Simulation summary

[HSE06@PBE] GeSi3H, sheet, with Br for the outermost H: calculated VBM–CBM gap = 1.07 eV
[PBEsol] As1 Ga2 In1 P2(010) surface (Imm2), 4.0 Å slab: calculated VBM–CBM gap = 1.18 eV
[PBE0@PBE] gallium(II) sulfide (GaS) (R-3m): calculated VBM–CBM gap = 2.91 eV; vs lab value: GaS (3-layer polytype, R-3m): band gap = 2.55 eV (film, room-temperature photoluminescence)
[optB86b-vdW] B20 cobalt monogermanide: calculated VBM–CBM gap = 0.00 eV; vs lab value: band gap = 0 eV (metallic, no gap)
[PBE] ordered Ba4Hf0.5Zr0.5O6 (R-3): calculated VBM–CBM gap = 3.19 eV
[PBEsol] ordered ZnSe0.2Te0.8(100) surface (I-4), 9.5 Å slab: calculated VBM–CBM gap = 1.35 eV
[PBEsol] FeNiSi4 (R-3m): calculated VBM–CBM gap = 0.00 eV
[LDA] Ga6Te2SeS3, sheet: calculated VBM–CBM gap = 1.29 eV
[HSE06@PBE] Ga2TeSe (Cm): calculated VBM–CBM gap = 1.20 eV; vs lab value: GaTe0.5Se0.5 (alloy, monoclinic, C2/m): band gap = 1.8 eV (nanostructure, photoluminescence)
[PBEsol] C1 N2 Nb2 Ta1(001) surface (Immm), 4.7 Å slab: calculated VBM–CBM gap = 0.00 eV
[r²SCAN+rVV10] ordered MoSe0.5Te1.5 (Pm): calculated VBM–CBM gap = 0.00 eV
[PBEsol+D3(BJ)] wurtzite GaP (P63mc): calculated VBM–CBM gap = 1.34 eV; vs lab value: GaP (P63mc): band gap = 2.19 eV (nanostructure, film, 10 K, photoluminescence excitation)
[HSE06@PBE] Al5BN6 (P-62m): calculated VBM–CBM gap = 3.38 eV
[HSE06@PBE] alpha-germanium selenide, free-standing 2D crystal, 4-layer: calculated VBM–CBM gap = 1.31 eV; vs lab value: GeSe (Pnma): band gap = 1.26 eV (nanostructure, 4 layers, diffuse reflectance)
[PBE+D4] AuCd, (11-20) film, about 8 Å thick, with Li for the outermost Cd: calculated VBM–CBM gap = 0.00 eV
[PBE0] ordered TiNiSi0.75Ge0.25 (P-43m): calculated VBM–CBM gap = 1.68 eV
[PW91] monoclinic gallium oxide(100) surface, 6.0 Å slab: calculated VBM–CBM gap = 2.28 eV; vs lab value: bulk Ga2O3 (β, C2/m): optical gap = 4.7 eV (single crystal, (100) face, UV transmission)
[PBE] Hf1 N4 Nb1 Zr2(11-20) surface (P-6m2), 7.7 Å slab: calculated VBM–CBM gap = 0.00 eV
[PBE0] zinc-blende aluminum arsenide (F-43m): calculated VBM–CBM gap = 2.84 eV; vs lab value: band gap = 2.23 eV (4 K)
[PBEsol] hexagonal cadmium telluride(11-20) surface, 9.2 Å slab: calculated VBM–CBM gap = 1.66 eV; vs lab value: CdTe (P63mc): band gap = 1.47 eV (film, UV-Vis absorption)
[HSE06@PBE] calcium nitride chloride (Ca2NCl) (P-3m1), (11-20) face, 7.2 Å slab: calculated VBM–CBM gap = 1.77 eV
[r²SCAN] Co1 Fe3 Ni1 Pd1(010) surface (Amm2), 3.6 Å slab: calculated VBM–CBM gap = 0.00 eV
[r²SCAN+rVV10] PbIBr, sheet: calculated VBM–CBM gap = 2.82 eV
[r²SCAN] α-aluminum hydride(11-20) surface, 8.8 Å slab: calculated VBM–CBM gap = 2.78 eV; vs lab value: bulk AlH3 (R-3c): optical gap = 3.72 eV (powder, UV-vis diffuse reflectance absorption edge)
[r²SCAN] In1 O7 Sc1 Si2 (C2): calculated VBM–CBM gap = 4.09 eV
[PBEsol] Ga2 In1 Lu1 O6 (R3) (remark: doubtful): calculated VBM–CBM gap = 2.26 eV
[rSCAN] Ga1 H1 Si1 Sr1(11-20) surface (P3m1), 6.3 Å slab (remark: doubtful: the gap is so narrow that the bands may be crossed or inverted): calculated VBM–CBM gap = 0.08 eV
[HSE06] β-antimony tetroxide(100) surface (C2/c), 8.7 Å slab: calculated VBM–CBM gap = 0.00 eV; vs lab value: bulk SbO2 (phase not stated): optical gap = 2.95 eV (UV spectroscopy)
[PBE0] ordered Hf0.25Zr0.5Ti0.25O2 (I-4): calculated VBM–CBM gap = 5.76 eV
[RPBE] WGeSi (I4mm), (110) surface, 7.0 Å film: calculated VBM–CBM gap = 0.00 eV
[PBE] As1 In3 Sb2 (P3m1): calculated VBM–CBM gap = 0.00 eV
[PBEsol] VIr3 (I4/mmm), (100) surface, 9.5 Å film: calculated VBM–CBM gap = 0.00 eV